Computed values

[GFN1-xTB (tight binding)] Ti5C2N3 in C2/m, no. 12: shear modulus (Hill average) = 121.9 GPa, Young's modulus (Hill average) = 314.3 GPa, Poisson's ratio (Hill average) = 0.290, longitudinal speed of sound in a polycrystal = 8.767 km/s, transverse speed of sound in a polycrystal = 4.771 km/s, elastic Debye temperature = 748.9 K; vs observed: Ti5C2N3 (alloy, Fm-3m): Young's modulus = 459 GPa (298 K, sound velocity), Poisson's ratio = 0.212 (298 K, sound velocity); TiC0.40N0.60 (rocksalt (B1), Fm-3m): shear modulus = 200 GPa (ceramic, 300 K, surface Brillouin scattering)
[PET-OMat-S (machine-learned potential)] Cs4PtPd in R-3m: shear modulus (Hill average) = 2.61 GPa, Young's modulus (Hill average) = 7.03 GPa, elastic constant C11 = 10.88 GPa, elastic constant C12 = 5.16 GPa, elastic constant C13 = 6.81 GPa, elastic constant C33 = 10.16 GPa
[PET-OMat-S (machine-learned potential)] RhNi5Cu2Al8 in Cmmm, no. 65: shear modulus (Hill average) = 65.37 GPa, Young's modulus (Hill average) = 171.4 GPa, Poisson's ratio (Hill average) = 0.311, longitudinal speed of sound in a polycrystal = 6.234 km/s, transverse speed of sound in a polycrystal = 3.265 km/s, elastic Debye temperature = 468.4 K
[DFT (PBEsol)] KHgAs3O6 in R3, no. 146: shear modulus (Hill average) = 8.06 GPa, Young's modulus (Hill average) = 22.11 GPa, elastic constant C11 = 39.62 GPa, elastic constant C12 = 26.19 GPa, elastic constant C13 = 18.01 GPa
[SevenNet-0 (machine-learned potential)] Cd2HgTe3 in Imm2, no. 44: shear modulus (Hill average) = 10.05 GPa, Young's modulus (Hill average) = 27.45 GPa, Poisson's ratio (Hill average) = 0.366, longitudinal speed of sound in a polycrystal = 2.791 km/s, transverse speed of sound in a polycrystal = 1.282 km/s, elastic Debye temperature = 129.6 K
[PET-OMAD-S (machine-learned potential)] ordered Zr0.25Ti0.75Si in Pm, no. 6: shear modulus (Hill average) = 93.25 GPa, Young's modulus (Hill average) = 229.4 GPa, Poisson's ratio (Hill average) = 0.230, longitudinal speed of sound in a polycrystal = 7.505 km/s, transverse speed of sound in a polycrystal = 4.444 km/s, elastic Debye temperature = 590.8 K
[DFT (PBEsol)] GaP, on the lattice of GaAs: shear modulus (Hill average) = 45.63 GPa, Young's modulus (Hill average) = 103.4 GPa, elastic constant C11 = 94.08 GPa, elastic constant C12 = 23.27 GPa, elastic constant C44 = 54.07 GPa; vs observed: unstrained GaP (F-43m): shear modulus = 56 GPa (polycrystal, 298 K), Young's modulus = 140 GPa, C44 = 70.33 GPa (single crystal, 300 K); unstrained GaP (cubic ZnS structure, F-43m): C11 = 141.2 GPa; unstrained GaP (zincblende, F-43m): C12 = 63 GPa
[DFT (PBEsol)] In2Ga2AsSb3 in Cm: shear modulus (Hill average) = 25.83 GPa, Young's modulus (Hill average) = 66.05 GPa, Poisson's ratio (Hill average) = 0.278, Vickers hardness (empirical estimate) = 3.901 GPa, longitudinal speed of sound in a polycrystal = 3.869 km/s, transverse speed of sound in a polycrystal = 2.144 km/s
[MACE-MPA-0 (machine-learned potential)] TiNbCu4 in F-43m, no. 216: shear modulus (Hill average) = 56.55 GPa, Young's modulus (Hill average) = 150.2 GPa, elastic constant C11 = 218.2 GPa, elastic constant C12 = 109.1 GPa, elastic constant C44 = 57.92 GPa
[DFT (PBEsol)] YPtSb in F-43m, no. 216: shear modulus (Hill average) = 53.20 GPa, Young's modulus (Hill average) = 137.5 GPa, elastic constant C11 = 179.9 GPa, elastic constant C12 = 75.90 GPa, elastic constant C44 = 54.03 GPa
[PBE+D3(BJ)] BiPSTe2 in R3m, no. 160: shear modulus (Hill average) = 24.99 GPa, Young's modulus (Hill average) = 62.64 GPa, elastic constant C11 = 89.44 GPa, elastic constant C12 = 30.32 GPa, elastic constant C13 = 27.46 GPa, elastic constant C33 = 48.96 GPa
[MACE-MPA-0 (machine-learned potential)] CrFeAs2 in P-3m1, no. 164 (remark: doubtful: it relaxed to a cell whose proportions differ from the given one's by over 8%): shear modulus (Hill average) = 46.40 GPa, Young's modulus (Hill average) = 118.6 GPa, elastic constant C11 = 113.9 GPa, elastic constant C12 = 58.25 GPa, elastic constant C13 = 88.02 GPa, elastic constant C33 = 133.9 GPa
[PET-OMat-S (machine-learned potential)] ordered Si0.1Ge0.9 in Imm2, no. 44: shear modulus (Hill average) = 44.54 GPa, Young's modulus (Hill average) = 106.3 GPa
[PET-OMat-S (machine-learned potential)] ordered GaP0.5Sb0.5 in P-4m2, no. 115, on the lattice of In2PSb: shear modulus (Hill average) = 25.12 GPa, Young's modulus (Hill average) = 50.61 GPa, elastic constant C11 = 51.92 GPa, elastic constant C12 = -2.95 GPa, elastic constant C13 = 3.01 GPa, elastic constant C33 = 44.14 GPa
[MACE-MPA-0 (machine-learned potential)] HfTi2N2O in I4mm, no. 107: shear modulus (Hill average) = 100.5 GPa, Young's modulus (Hill average) = 266.1 GPa, elastic constant C11 = 421.2 GPa, elastic constant C12 = 185.1 GPa, elastic constant C13 = 182.2 GPa, elastic constant C33 = 337.4 GPa
[PET-OMat-S (machine-learned potential)] CaMg4Y in P-6m2: shear modulus (Hill average) = 18.65 GPa, Young's modulus (Hill average) = 47.75 GPa, elastic constant C11 = 63.91 GPa, elastic constant C12 = 25.70 GPa, elastic constant C13 = 21.37 GPa, elastic constant C33 = 61.79 GPa